DFT results

hcp Co [P63/mmc] (+2.4% biaxial strain in the (0001) plane) was studied in PET-OMat-S (machine-learned potential), where its volume equals 11.2 Å³/atom. In experiments on unstrained Co (P63/mmc), the volume is 11.07 Å³/atom (diffraction).

Mn₅FeSn₂ [Amm2] was studied in PBE, where its longest distance from Fe to its first shell of neighbours equals 2.998 Å.

B2NP [P-6m2] was studied in vdW-DF2, where its lowest optical phonon at the zone centre (negative if imaginary) equals -270.1 cm⁻¹.

Li₂HOCl [Pnma] was studied in PBE, where its volume equals 15.1 Å³/atom.

SnBiSbSe4 [R3m] (-1% uniaxial strain along [0001]) was studied in r2SCAN, where its density of states within about 0.2 eV of the Fermi level equals 0.345 states/eV per atom, its energy relative to the unstrained cell equals 0.149 meV/atom and its uniaxial stress, positive in tension equals -0.166 GPa.

Within PBE, Mn₄PtNi₅ [P4/mmm] is found to have a volume of 12.5 Å³/atom.

An ultrathin sheet of MoW₃Se₈ (biaxial in-plane strain ε = +3%) was studied in r2SCAN, where its mean distance to the nearest neighbour equals 2.555 Å, its height between the outermost atoms equals 3.256 Å, its shortest distance from Se to its first shell of neighbours equals 2.553 Å and its longest distance from Se to its first shell of neighbours equals 2.562 Å.

BaCu₂Se₂ [I4/mmm] was studied in PBE+D3(BJ) (remark: doubtful: it includes the strain energy of another functional's geometry), where its formation energy equals -0.84 eV/atom.

BaCaZr2O6 [Amm2] was studied in rigid-ion Morse (force field), where its volume equals 14.4 Å³/atom.

Within PBE, Sn₂SSe [Pmm2] is found to have a density of 5.388 g/cm³, a mean distance to the nearest neighbour of 2.859 Å, a lattice constant a of 4.194 Å, a lattice constant b of 5.971 Å, a lattice constant c of 4.289 Å and a mean distance from the Sn site to its 6 nearest neighbours of 3.000 Å.

Sr2MgB2S6 [C2/m] was studied in PBE, where its electron effective mass equals 0.81 m_e.

Al₂PAs [R3m] was studied in PBEsol, where its static dielectric constant equals 11.0.

RuSe2 [Pnnm] (on the lattice of FeSe2) was studied in PBE, where its shear modulus (Hill average) equals 94.93 GPa and its Young's modulus (Hill average) equals 248.5 GPa.

Within LDA, FeCoNi [P3m1] (+2% uniaxial strain along [0001]) is found to have a density of states within about 0.2 eV of the Fermi level of 1.402 states/eV per atom, a mean Fermi velocity of 2.395 10⁵ m/s, a spin polarisation near the Fermi level of -38.71 % and a largest spin moment on one atom of 2.078 μB.

Within PET-OMAD-S (machine-learned potential), Cs₂CuAlCl₆ [P3̄m1] is found to have a volume of 26.1 Å³/atom.

InGaPSb [Ima2] was studied in PBE, where its volume equals 28.1 Å³/atom.

An ultrathin sheet of BiSb₃Se₃Te₃ was studied in r2SCAN (remark: doubtful), where its electron affinity equals 4.56 eV.

Within Stillinger-Weber (force field), Zn₃SeTe₂ [I4̄m2] (Imm2-ordered) is found to have a volume of 26.5 Å³/atom.

WMoSe₄ [P6̄m2] was studied in rev-vdW-DF2, where its lattice constant a equals 3.302 Å, its lattice constant c equals 13.06 Å, its density equals 8.020 g/cm³, its mean distance to the nearest neighbour equals 2.543 Å, its shortest distance from Se to its first shell of neighbours equals 2.539 Å and its longest distance from Se to its first shell of neighbours equals 2.546 Å.

zincblende indium monophosphide (biaxially strained by +1% in the (001) plane) was studied in PBEsol, where its lowest optical phonon at the zone centre (negative if imaginary) equals 293.5 cm⁻¹.

Within PBE, GeSiO₄ [P1] (P1 site ordering, fraction of unlike pairs = 50%) is found to have an energy relative to the C2 order with 75% unlike pairs of -5.402 meV/atom.

GaInO3 [C2/m] (at 2 GPa) was studied in HSE06@PBE, where its theoretical band gap equals 3.10 eV. When GaInO3 (β-Ga2O3 type, C2/m) at ambient pressure is measured, the band gap is 3.3 eV (approximate).

macedonite (lead(II) titanate) was studied in SevenNet-l3i5 (machine-learned potential) (remark: doubtful: it relaxed to a cell whose proportions differ from the given one's by over 8%), where its volume equals 14.2 Å³/atom. When PbTiO3 (P4mm) is measured, the volume is 12.62 Å³/atom (298 K, diffraction).

Within PBEsol, LiAg₇O₄ [C2/m] is found to have a theoretical band gap of 0.51 eV.